Simulation summary

GeNiPdSi [Pmc21]
functional: LDA
volume: 13.6 Å³/atom

beta-iron tetraphosphide
functional: SevenNet-0 (machine-learned potential)
volume: 14.7 Å³/atom
expt.: volume 14.55 Å³/atom (diffraction)

C3Nb2Ta [Immm]
functional: PBE
volume: 11.3 Å³/atom

TiSiO4 (titanium orthosilicate) [I-4]
functional: SevenNet-0 (machine-learned potential)
volume: 20.9 Å³/atom

Be2Cd3S4Te [I-4m2]
functional: PBEsol
volume: 21.6 Å³/atom

Al2NiRh [P4/mmm]
functional: PBEsol
volume: 12.5 Å³/atom

NaAuCu2Hg2I8 [F222]
functional: PBE
volume: 38.8 Å³/atom

Bi2CdSi [I-42d]
functional: r²SCAN
volume: 33.6 Å³/atom

ordered Sc0.25In0.75N [Pm-3m]
functional: MS2
volume: 12.3 Å³/atom

Be2Cd2Se3Te [Pmm2]
functional: r²SCAN+D3(BJ)
volume: 23.5 Å³/atom

lautite (CuAsS) [Pnma]
functional: MACE-MPA-0 (machine-learned potential)
volume: 20.1 Å³/atom
expt.: volume 19.35 Å³/atom (298 K, diffraction)

C2LiNa3O6 [Cm]
functional: PBE
volume: 12.1 Å³/atom

HfNiSi [F-43m]
functional: PBEsol
volume: 15.7 Å³/atom

HfTiZrSe4Te2 [Cm]
functional: r²SCAN+D3(BJ)
volume: 26.2 Å³/atom

Co2IrNi4PtSi8 [Pm]
functional: PET-OMat-S (machine-learned potential)
volume: 12.8 Å³/atom

C2TiV [R-3m]
functional: PBE
volume: 9.5 Å³/atom

CoNiPdRuSi8 [R3m]
functional: r²SCAN
volume: 14.0 Å³/atom

CaO8Pt6Sr [Pm-3]
functional: PBE
volume: 12.7 Å³/atom

O4TaZr [I41md]
functional: SevenNet-0 (machine-learned potential)
volume: 12.7 Å³/atom

beta-manganese dioxide
functional: SevenNet-0 (machine-learned potential)
remark: not the ground state
volume: 9.7 Å³/atom
expt.: volume 9.21 Å³/atom (diffraction)

zinc-blende GaN [F-43m]
functional: PET-OMAD-S (machine-learned potential)
volume: 11.4 Å³/atom
expt.: GaN (P63mc): volume 11.52 Å³/atom (diffraction)

CdMg2S3SeZn [Cm]
functional: r²SCAN+rVV10
volume: 23.1 Å³/atom

As2O8Pb3 [C2]
functional: PBEsol
volume: 15.2 Å³/atom
expt.: As2O8Pb3 (P21/c): volume 15.04 Å³/atom (diffraction)

ordered Hf0.5Zr0.5O2 [Pban]
functional: SevenNet-0 (machine-learned potential)
volume: 11.5 Å³/atom

ordered Mg0.5Zn0.5Te [P3m1]
functional: PET-MAD-S 1.6 (machine-learned potential)
volume: 31.1 Å³/atom

InBi (indium bismuthide) [P4/nmm]
functional: MACE-MPA-0 (machine-learned potential)
volume: 31.8 Å³/atom
expt.: volume 29.88 Å³/atom (diffraction)

Ge2PbSi [P-4m2]
functional: MACE-MPA-0 (machine-learned potential)
volume: 26.2 Å³/atom

AlGaZnO4 [Imma]
functional: r²SCAN+D4
volume: 9.8 Å³/atom

Al2CuS4 [R3m]
functional: vdW-DF-cx
volume: 18.8 Å³/atom

Cd5S6Zn [P31m]
functional: PET-OMat-S+D3(BJ) (machine-learned potential)
volume: 24.2 Å³/atom

SnGeSi2O8 [C2]
functional: PBEsol
volume: 15.2 Å³/atom

Mo3Nb2 [C2/m]
functional: PBEsol
volume: 16.1 Å³/atom